compound; symmetry; method; bulk modulus B [GPa]; measured
hexagonal GdBrF; P6₃mc, No. 186; r2SCAN+rVV10; 50; -
monoclinic Fe₂TaAl; Cm, No. 8; r2SCAN meta-GGA; 170; -
rhombohedral Ti₂Fe₂CuSb₂; R3m, No. 160; r2SCAN meta-GGA; 112; -
FeAlW2O6F6; R3; r2SCAN+U+rVV10; 42; -
tetragonal NiRhAs; P4/nmm, No. 129; r2SCAN meta-GGA; 208; -
pyrite CoS₂; -; r2SCAN meta-GGA; 116; bulk modulus = 94 GPa (X-ray diffraction in a diamond anvil cell)
monoclinic Cs(O₂)₂Cl; Cm, No. 8; r2SCAN meta-GGA; 12; Cs(O2)2Cl (Pnma): bulk modulus = 15 GPa
trigonal Co₃Pt₂O₇; P3, No. 143; r2SCAN meta-GGA; 233; -
tetragonal MnPdAl; P4/mmm, No. 123; r2SCAN meta-GGA; 134; -
cubic AlN; Pa3̄, No. 205; r2SCAN meta-GGA; 195; AlN (P63mc): bulk modulus = 201 GPa
SrMn2Co2Al2Si2; P4mm; r2SCAN meta-GGA; 84; -
CsCuTe4; P212121; r2SCAN+rVV10; 19; -
orthorhombic Mn₂CoIrSi₂; Pmn2₁, No. 31; r2SCAN meta-GGA; 171; -
Li2Mn2(SO4)3; Pbcn; r2SCAN+U; 72; -
ScPd2Al4; R-3m; DFT (PBEsol); 122; -
hexagonal CrN; P6̄m2, No. 187; r2SCAN meta-GGA; 229; CrN (Pnma): bulk modulus = 243 GPa (zero-pressure modulus from compression)
orthorhombic NaLaAu₂As₂; Pnnm, No. 58; r2SCAN meta-GGA; 68; -
rhombohedral Zr₈CrCo₁₅; R3̄m, No. 166; r2SCAN meta-GGA; 155; -
Mn3Ir; I4/mmm; r2SCAN meta-GGA; 134; -
tetragonal MgHfN₂; I4₁/amd, No. 141; r2SCAN meta-GGA; 206; -
monoclinic NbMn₃Os₂; C2/m, No. 12; r2SCAN meta-GGA; 183; -
monoclinic GdAsO₃; Cm, No. 8; r2SCAN meta-GGA; 55; -
K2PtCl6-type Rb₂ZrI₆; -; r2SCAN+rVV10; 14; -
tetragonal TcTe₂O₆; P4bm, No. 100; r2SCAN meta-GGA; 65; -
tetragonal Tl₄SnTe₃; I4/mcm, No. 140; r2SCAN+rVV10; 34; -
Ga3MoO6; P-3m1; r2SCAN+rVV10; 211; -
SrMn3Sb2O9; P63/mcm; r2SCAN+U; 126; -
ZrSbF7; Cmme; r2SCAN+rVV10; 50; -
orthorhombic BiGaO₃; Cmcm, No. 63; r2SCAN meta-GGA; 136; -
monoclinic Ti₁₁Mn₈SnH₈; C2/m, No. 12; r2SCAN meta-GGA; 82; -
orthorhombic ZrSnSe₃; Pnma, No. 62; r2SCAN meta-GGA; 20; -
Ta3BN; Cmcm; r2SCAN meta-GGA; 296; -